First-principles data

Calculations on KNaGeF6 in F-43m with PET-MAD-S 1.6+D3(BJ) (machine-learned potential) yield a bulk modulus of 42 GPa.
Calculations on Co2PtNi9 intermetallic in P4/mmm, no. 123 with PET-OMat-S (machine-learned potential) yield a bulk modulus of 198 GPa.
Calculations on TiSiC2 in P6_3mc, no. 186 with PET-OMAD-S (machine-learned potential) yield a bulk modulus of 179 GPa.
Calculations on MgZn2PAs in P3m1 with DFT-PBEsol yield a bulk modulus of 74 GPa.
With MACE-MPA-0 (machine-learned potential), we obtain for Sn2GeSiO8 in Cmm2, no. 35 a bulk modulus of 200 GPa.
With SevenNet-l3i5 (machine-learned potential), we obtain for NiHgAsBr in P3m1, no. 156 (remark: doubtful: it relaxed to a cell whose proportions differ from the given one's by over 8%) a bulk modulus of 61 GPa.
With PET-OMAD-S (machine-learned potential), we obtain for 3C-Ag a bulk modulus of 112 GPa. In the lab, Ag (Fm-3m) shows a bulk modulus of 103.8 GPa (300 K, adiabatic).
With DFT-PBEsol, we obtain for Al3Ag intermetallic in Pm-3m, no. 221 a bulk modulus of 91 GPa.
Calculations on GaAs in P63/mmc with PBE+D3(BJ) yield a bulk modulus of 78 GPa. Measurements on GaAs (cubic, F-43m) find a bulk modulus of 75 GPa.
Calculations on silver tantalum niobium oxide (Ag2TaNbO6) in R3, no. 146 with MACE-MPA-0 (machine-learned potential) yield a bulk modulus of 123 GPa.
With PET-MAD-S 1.6 (machine-learned potential), we obtain for B4PAsSb2 in P3m1, no. 156 a bulk modulus of 128 GPa.
With PET-OMat-S (machine-learned potential), we obtain for tantalum niobium carbide (TaNb2C3) in Amm2, no. 38 a bulk modulus of 267 GPa.
Calculations on strontium aluminum hafnium oxide (SrAl2HfO6) in P4/mmm, no. 123 with SevenNet-l3i5 (machine-learned potential) yield a bulk modulus of 188 GPa.
Calculations on In3I2Br in P-6m2, no. 187 with DFT-PBE yield a bulk modulus of 15 GPa.
With PBE+D3(BJ), we obtain for ReSSe in P63mc a bulk modulus of 56 GPa.
Calculations on ruthenium palladium nickel silicide (Ru2PdNi2Si10) in R3m, no. 160 with PET-OMat-S (machine-learned potential) yield a bulk modulus of 145 GPa.